First-principles data

The (0001) surface of hexagonal lutetia (17.3 Å thick film) was studied in PBE+D3, where its calculated band gap equals 4.0 eV. In the lab, bulk Lu2O3 (cubic, Ia-3) shows a band gap of 5.8 eV.
Within PBE, the V<sub>Se</sub>[0] defect in Zn<sub>2</sub>SSe in P-4m2 (+3% biaxial strain in the (001) plane, 32-atom supercell) is found to have a mean outward displacement of first-shell atoms from the defect site of -0.124 Å and a maximum host-atom displacement Δr<sub>max</sub> of 0.739 Å.
Within PET-OMat-S (machine-learned potential), Fe3Sn in P63/mmc is found to have a volume of 14 A^3/atom. When it is measured, the volume is 13.98 Å³/atom (diffraction).
Within MACE-MPA-0 (machine-learned potential), the Ge<sub>Al</sub> defect in GaAlPAs in R3m (1 out of 7) is found to have an energy of substitution of 1.1 eV.
The (010) surface of Pb2SSe in C2/m (4.2 Å film) was studied in LDA, where its ionisation energy equals 5.0 eV.
Within PBE, Pd<sub>6</sub>BiSb<sub>3</sub>Se<sub>4</sub> in Cm is found to have a crystallographic density D<sub>x</sub> of 8.349 g/cc, a ⟨d<sub>NN</sub>⟩ of 2.576 Å, a unit-cell edge length a of 11.89 Å, a b lattice parameter of 8.427 Å, a unit-cell edge length c of 8.384 Å and a conventional unit cell angle β of 133.6 °.
Within LDA, the (11-20) surface of Na<sub>2</sub>PtC<sub>2</sub> in P-3m1 (4.5 Å thick film) is found to have a calculated band gap of 0.8 eV.
Within PBE+D3(BJ), a sheet of InSbSeTe2 in R3m (1 layer) (remark: doubtful) is found to have a CBM depth below vacuum of 4.9 eV.
CuInSSe in P3m1 was studied in PBE, where its volume equals 24 A^3/atom.
Within SevenNet-l3i5 (machine-learned potential), the Ge<sub>Sc</sub>[0] defect in Sc<sub>2</sub>Ge<sub>2</sub>Te<sub>5</sub> in P-3m1 (36-atom supercell, referenced to the pure elements) (remark: doubtful: it includes the strain energy of another functional's geometry) is found to have a formation enthalpy of 2.6 eV.
Within PBEsol, the (11-20) surface of TiHfCN in R3m (4.7 Å thick film) is found to have a surface energy per unit area of 3.5 J m⁻².
The (010) surface of lautite (CuAsS) in Pnma (5.6 Å thick film) was studied in PBEsol, where its surface energy per unit area equals 0.5 J m⁻².
The (11-20) surface of Y3AlN4 in R-3m (6.7 Å film) was studied in PET-OMat-S+D3(BJ) (machine-learned potential), where its surface energy per unit area equals 2.1 J m⁻².
Within PBEsol, Sn2GeSi in R3m is found to have a density of states within about 0.4 eV of the Fermi energy of 0.194 states/eV per atom.
SrBiO<sub>2</sub>Cl in Cmcm was studied in r²SCAN, where its unit-cell edge length a equals 5.733 Å, its b lattice parameter equals 12.46 Å, its unit-cell edge length c equals 5.613 Å, its crystallographic density D<sub>x</sub> equals 6.030 g/cc, its ⟨d<sub>NN</sub>⟩ equals 2.464 Å and its separation of the closest pair of atoms equals 2.189 Å. In experiments on it, a = 5.711, b = 12.408, c = 5.589 Å (powder X-ray diffraction, on the paper's own axes).
Within PET-OMAD-S (machine-learned potential), Li<sub>2</sub>AlBS<sub>4</sub> in I-4 is found to have a ΔH<sub>f</sub> of -1.0 eV per atom.
The (111) surface of Al<sub>3</sub>Ag in Pm-3m (11.6 Å thick film) was studied in PBE+D3, where its workfunction equals 4.0 eV.
Within HSE06@PBE, an ultrathin sheet of cadmium chloride in R-3m (3L) is found to have a CBM depth below vacuum of 3.9 eV.
Within PBE, In<sub>2</sub>Al<sub>3</sub>As<sub>4</sub>Sb in R3m is found to have a bulk modulus K of 55 GPa.
Within PBEsol, the (11-20) surface of ZrSiC2 in P63mc (4.9 Å film) is found to have a ⟨d<sub>NN</sub>⟩ of 1.912 Å, a slab thickness between the outermost nuclei of 3.528 Å and a separation of the closest pair of atoms of 1.786 Å.
Within PET-MAD-S 1.6 (machine-learned potential), MnP-type palladium monosilicide is found to have a volume of 15 A^3/atom. As measured, it has a volume of 14.51 Å³/atom (diffraction).
The (11-20) surface of HgZnSSe in P3m1 (4.0 Å thick film) was studied in PBEsol, where its surface energy per unit area equals 0.2 J m⁻².
Na2LiSb in P63mc was studied in LDA, where its orientationally averaged effective hole mass (harmonic average) equals 0.268 m₀, its arithmetic mean of the Voigt and Reuss shear moduli equals 10.98 GPa, its E<sub>VRH</sub> equals 28.03 GPa, its Γ-point frequency of the computational cell's topmost phonon branch equals 345.1 1/cm, its ΔH<sub>mix</sub> relative to Na<sub>3</sub>Sb (P63/mmc) and Li<sub>3</sub>Sb (P63/mmc) equals 48.52 meV atom⁻¹ and its ν<sub>VRH</sub> equals 0.276.
The (11-20) surface of InAlO<sub>3</sub> in R3m (6.6 Å thick film) was studied in PBE, where its ionisation energy equals 6.5 eV.